DFT results

Compound  Symmetry  System  Method  Result  experimental value
tetragonal NbWSi2  P4mm  -  DFT (PBEsol)  bulk modulus K 217 GPa  -
monoclinic GaAg3P2O8  C2/m  -  MACE-MPA-0 (machine-learned potential)  lowest ω_opt(Γ) (< 0 if imaginary) -77.33 cm⁻¹  -
orthorhombic GaAl3C2O2  Fmm2  +1.6% uniaxial strain along [010], other dimensions held  hybrid DFT (HSE06)  computed minimum direct energy gap 2.250 eV; strain energy per atom 2.624 meV per atom; uniaxial normal stress (compression negative) 4.538 GPa  -
tetragonal AgHf2  I4/mmm  on the lattice of Ti2Ag  DFT (PBEsol)  basal-plane resistivity due to electron-phonon scattering at 300 K 19.21 uOhm cm; phonon-limited electrical resistivity ρ_c at 300 K 14.82 uOhm cm; electron-phonon coupling strength λ 0.465; electronic mean free path ℓ at 300 K 7.407 nm  -
Au3Ag2  I4/mmm  -  hybrid DFT (HSE06)  ΔH_f -0.06 eV per atom  -
orthorhombic sodium gallium hydride (NaGaH4)  Cmcm  -  DFT (PBEsol)  static k value 7.1  -
trigonal Ca2CN2F2  P-3m1  -  PET-MAD-S 1.6 (machine-learned potential)  ΔH_f -2.43 eV per atom  -
trigonal SnAl2Pt9  P-3m1  -  DFT (PBEsol)  c33 391.6 GPa; c44 89.35 GPa; ν_VRH 0.326; polycrystalline longitudinal elastic wave velocity v_l 4.604 km s⁻¹; v_t (polycrystal) 2.338 km s⁻¹; Debye temperature derived from elastic moduli 315.9 K  -
Rh4NiAu  P4/mmm  -  DFT (PBEsol)  density of states N(E) averaged over approximately E_F ± 0.2 eV 1.654 states/eV per atom  -
rhombohedral divanadium carbide (V2C)  R-3m  -  DFT (LDA)  average volume per atom 10.5 A^3/atom  V2C (Pbcn): volume 10.99 Å³/atom (diffraction)
tetragonal Fe2BaSi2N  I4/mmm  -  DFT (r2SCAN)  average volume per atom 15.9 A^3/atom  -
orthorhombic Al2Ti5Mg  Cmmm  -  DFT (r2SCAN)  avg. distance from Mg to its 12 NNs 2.910 angstrom  -